formula  space group  system  method  result  observed
(110) γ-Li2BeSiO4 surface  -  -  r²SCAN+rVV10  electron affinity at the semilocal level 0.43 eV; IE (semilocal DFT) 6.97 eV  -
Ba2Y2O5  C2/m, #12  Sn substitutional on Y (Sn_Y)  the study of a defect (r²SCAN, against HSE06's band edges)  defect formation energy for a midgap Fermi level, minimized over the allowed atomic chemical potentials 0.91 eV  -
(010) YPdGe surface  Imm2, #44  -  DFT (r2SCAN)  surface energy γ 1.53 J/m2  -
Ti2ZnN MAX phase  -  -  r²SCAN+rVV10  volume 12.9 A^3/atom  -
Ag2ZnIn2S5  C2221  -  DD-RSH-CAM with spin-orbit coupling  computed band gap 2.22 eV  -
NdScO3  Pnma  -  DFT (r2SCAN)  volume 13.0 A^3/atom  volume 12.91 Å³/atom (diffraction)
RuRh3  Pm-3m, #221  -  DFT (r2SCAN)  density ρ 12.46 g/cm3; decomposition energy ΔEd (compound minus competing phases) 44 meV/atom; cohesive energy 5.62 eV/atom; electronic density of states at the Fermi level N(EF) 1.14 per eV per atom  -
Ga2MoO6  P42/mnm, #136  -  DFT (r2SCAN)  total magnetic moment per atom 0.00 Bohr magnetons per atom  -
(110) Zn3BeSe4 surface  P-43m, #215  -  band alignment in G0W0 (on r²SCAN's bands)  G₀W₀ ionisation potential (IP) 6.97 eV; G₀W₀ band-edge margin for HER at pH 7 0.48 eV; depth of the G₀W₀ valence band maximum below the water oxidation level at pH 7 1.72 eV; limiting driving force for water splitting at pH 7 on the most stable surface (G0W0) 0.48 eV  -
Pt5ZnAl2  Cmmm, #65  -  r²SCAN+rVV10  E_form -0.82 eV/atom  -
LaInS3  Pnma, #62  -  the study of doping limits (r²SCAN, against HSE06's band edges)  p-type pinning energy relative to the VBM 0.31 eV; n-type Fermi-level pinning position below the conduction band edge 0.07 eV  -
ZnMn2Se4  Fd-3m  -  DFT (r2SCAN)  elongation of the equilibrium morphology 1; flatness of the crystal's equilibrium form 1; Wulff-shape surface energy Σγ_hkl A_hkl/ΣA_hkl 0.471 J/m2; formation energy of a 5 nm nanoparticle -0.689 eV/atom; equilibrium morphology sphericity 0.96  -
(10-1) Y16Mo15SbO48 surface  P-1, #2  -  r²SCAN+U  surface energy γ 1.47 J/m2  -
Ra2Mg(PO4)2  P21/c, #14  -  hybrid DFT (HSE06)  computed direct gap Eg^dir 6.02 eV  -
GaSb3O6  Cmc21, #36  -  hybrid DFT (HSE06)  E_form -1.31 eV/atom  -
pyrite-type CuTe2  -  -  DFT (r2SCAN)  total magnetic moment per atom 0.00 Bohr magnetons per atom  -